Simulation summary

[vdW-DF3-opt1] Ga₆PdRu₅ (No. 71) (remark: doubtful: it includes the strain energy of another functional's geometry): heat of formation = -0.35 eV atom⁻¹
[HSE06] AlCu₅Pt₆(010) (No. 65), slab thickness = 17.6 Å: electron work function = 5.07 eV
[r2SCAN+rVV10] CoPdSb₂(10-10) (No. 164), slab thickness = 10.3 Å: electron work function = 4.75 eV
[LDA] C₈Hf₃NbTa₄ (No. 8), O_C defect (site 2 of 8), substitution level 1/24: electronic density of states near the Fermi level (within about 0.4 eV) = 0.275 states/eV per atom
[r2SCAN] As₃Ga₂In₄Sb₃ (No. 1), neutral In_As defect (site 3 of 3), pure-element reservoirs, 36-atom supercell (remark: doubtful): energy of formation = 2.06 eV
[r2SCAN] CuScSe₂(001) (No. 12), slab thickness = 11.7 Å: ionization potential = 4.83 eV
[AK13] AlO₃Sc perovskite, Fe_Al defect, substitution level 1/8: total magnetic moment per cell = 5 Bohr magnetons, maximum spin magnetic moment on a single atom = 4.101 Bohr magnetons
[r2SCAN] chalcopyrite ZnSnAs2 (I-42d): mean atomic volume = 25.3 A^3/atom [experiment: volume 25.04 Å³/atom (diffraction)]